La3WO6(BO3) (P63): theory against experiment

Volume
- calculated, r²SCAN: 13.57 Å³/atom
- calculated, HSE06: 13.56 Å³/atom
- experiment: 13.25 Å³/atom (diffraction)